Simulation summary

Mg2CdZnSe4 (space group R3m) was studied in MACE-MPA-0 (machine-learned potential), where its volume per atom equals 21.2 Å3/atom.
Experiment gives TiB2 (P6/mmm) a volume of 8.55 Å³/atom (diffraction). Within optPBE-vdW, hexagonal TiB2 is found to have a volume per atom of 8.6 Å3/atom.